Simulation summary

tetragonal InGa2 (space group I4/mmm) (+3% axial strain along [100] at fixed cross-section) was studied in DFT (PBEsol) (remark: doubtful: the k-mesh, or the interpolation on it, may be too coarse), where its DOS within ~0.2 eV of E_F equals 0.390 states/eV per atom, its avg. Fermi velocity v_F equals 11.66 10⁵ m/s, its E(ε) − E(0) equals 3.888 meV atom⁻¹ and its σ (uniaxial, tension positive) equals 1.967 GPa.

tetragonal CaMgSn2Al (space group I-4m2) was studied in HSE06 hybrid DFT, where its DOS within ~0.2 eV of E_F equals 0.249 states/eV per atom.

Within DFT (PBEsol), orthorhombic ZnGaSnBi3 (space group Imm2) (under +4.5% shear between [001] and [100]) is found to have a DOS within ~0.2 eV of E_F of 0.151 states/eV per atom, an E(ε) − E(0) of 4.723 meV atom⁻¹ and a shear stress σ_s of 1.003 GPa.

rhombohedral Cr2Hf2C3 (space group R3m) (+2% equibiaxial strain in (10-10), other strain components zero) was studied in DFT (PBEsol) (remark: doubtful: the average over energy may be far from the value at the Fermi level itself, and can even change the other way), where its DOS within ~0.2 eV of E_F equals 0.331 states/eV per atom.

Within DFT (PBEsol), monoclinic Hf2CoGe2 (space group C2/m) (under 15 GPa) is found to have a DOS within ~0.2 eV of E_F of 0.499 states/eV per atom.

rhombohedral Zr4AlN5 (space group R-3m) was studied in r2SCAN meta-GGA, where its DOS within ~0.2 eV of E_F equals 0.222 states/eV per atom.

tetragonal Ni3Ag (space group I4/mmm) was studied in DFT (PBEsol), where its DOS within ~0.2 eV of E_F equals 1.411 states/eV per atom, its spin polarization ratio near the Fermi energy equals -72.80 % and its maximum atom-resolved spin moment equals 0.534 μ_B.

Within DFT-LDA, trigonal Au2In2Sb (space group P-3m1) (remark: doubtful) is found to have a DOS within ~0.2 eV of E_F of 0.384 states/eV per atom.

Within DFT (PBEsol), cubic Cu3Al (space group Pm-3m) (constrained to the Ni3Al lattice) is found to have a DOS within ~0.2 eV of E_F of 0.279 states/eV per atom, an avg. Fermi velocity v_F of 10.85 10⁵ m/s, a Hill shear modulus of 73.45 GPa, an isotropic Young's modulus in the Voigt–Reuss–Hill (VRH) scheme of 199.3 GPa, an elastic stiffness coefficient c11 of 269.0 GPa and an elastic stiffness coefficient c12 of 213.1 GPa. When unstrained Cu3Al (bcc, Im-3m) is measured, the Young's modulus is 81.4 GPa (polycrystal, 873 K).

orthorhombic Si2CGe (space group Pmc21) (-1.5% equibiaxial strain in (100), other strain components zero) was studied in DFT (PBEsol), where its DOS within ~0.2 eV of E_F equals 0.069 states/eV per atom, its E(ε) − E(0) equals 7.095 meV atom⁻¹ and its average in-plane normal stress (+ tensile, − compressive) equals -5.211 GPa.

trigonal Pt2Al3 (space group P-3m1) was studied in HSE12s, where its DOS within ~0.2 eV of E_F equals 0.152 states/eV per atom.

Within DFT (PBEsol), Na3ReH6 (space group Fm-3m) is found to have a DOS within ~0.2 eV of E_F of 0.435 states/eV per atom, a spin polarization ratio near the Fermi energy of -100 % and a maximum atom-resolved spin moment of 0.681 μ_B.

Within MS-PBEl, orthorhombic SrPtSn2 (space group Cmcm) is found to have a DOS within ~0.2 eV of E_F of 0.430 states/eV per atom.

L12-ordered CrPt3 ((110)-plane biaxial strain: -1.5%) was studied in WC, where its DOS within ~0.2 eV of E_F equals 1.137 states/eV per atom, its avg. Fermi velocity v_F equals 3.305 10⁵ m/s, its spin polarization ratio near the Fermi energy equals 56.97 % and its maximum atom-resolved spin moment equals 2.617 μ_B. Experiment gives unstrained CrPt3 (Pm-3m) an ordered moment of 2.88 μB (for Cr, polarized neutron diffraction).

Within DFT (PBEsol), hexagonal Sc3Rh2Ag3 (space group P-62m) is found to have a DOS within ~0.2 eV of E_F of 0.567 states/eV per atom.

tetragonal TiPd2 (space group I4/mmm) (-3% [100] uniaxial strain) was studied in DFT (PBEsol), where its DOS within ~0.2 eV of E_F equals 0.590 states/eV per atom, its avg. Fermi velocity v_F equals 3.610 10⁵ m/s, its E(ε) − E(0) equals -5.585 meV atom⁻¹ and its σ (uniaxial, tension positive) equals 2.220 GPa.

Within r²SCAN-L, cubic IrAl2 (space group Fm-3m) (-2% [111] uniaxial strain) is found to have a DOS within ~0.2 eV of E_F of 0.421 states/eV per atom, an avg. Fermi velocity v_F of 8.411 10⁵ m/s, an E(ε) − E(0) of 3.214 meV atom⁻¹ and a σ (uniaxial, tension positive) of -2.899 GPa.

monoclinic ZrVS3Se (space group Pm) was studied in DFT-LDA, where its DOS within ~0.2 eV of E_F equals 0.608 states/eV per atom, its spin polarization ratio near the Fermi energy equals 78.81 % and its maximum atom-resolved spin moment equals 0.935 μ_B.

Sr2P2O5 (space group Immm) (on the lattice of Sr2B2O5) was studied in DFT (PBEsol), where its DOS within ~0.2 eV of E_F equals 0.338 states/eV per atom.

CrB-type NbB ((001)-plane biaxial strain: +1.5%) was studied in r2SCAN meta-GGA, where its DOS within ~0.2 eV of E_F equals 0.244 states/eV per atom, its avg. Fermi velocity v_F equals 5.901 10⁵ m/s, its E(ε) − E(0) equals 8.804 meV atom⁻¹ and its average in-plane normal stress (+ tensile, − compressive) equals 8.117 GPa.

orthorhombic Pd3Cu3Au2 (space group Cmmm) ((001)-plane biaxial strain: -1%) was studied in r2SCAN meta-GGA, where its DOS within ~0.2 eV of E_F equals 0.394 states/eV per atom, its E(ε) − E(0) equals 1.362 meV atom⁻¹ and its average in-plane normal stress (+ tensile, − compressive) equals -1.615 GPa.

Within rVV10, CoGe2 (space group I4/mcm) is found to have a DOS within ~0.2 eV of E_F of 0.488 states/eV per atom.

hexagonal Fe5Si (space group P-62m) ((0001)-plane biaxial strain: +1%) was studied in DFT (PBEsol), where its DOS within ~0.2 eV of E_F equals 1.151 states/eV per atom, its spin polarization ratio near the Fermi energy equals 13.91 %, its maximum atom-resolved spin moment equals 0.979 μ_B, its magneto-crystalline anisotropy energy per atom (positive values indicate an easy axis) equals -0.005 meV atom⁻¹, its magnetocrystalline anisotropy energy density (positive for an easy axis) equals -0.085 MJ/m³ and its μ_orb of the most magnetic element equals 0.025 μ_B.

tetragonal CaAu2Sn7 (space group I4/mmm) was studied in r2SCAN meta-GGA, where its DOS within ~0.2 eV of E_F equals 0.425 states/eV per atom.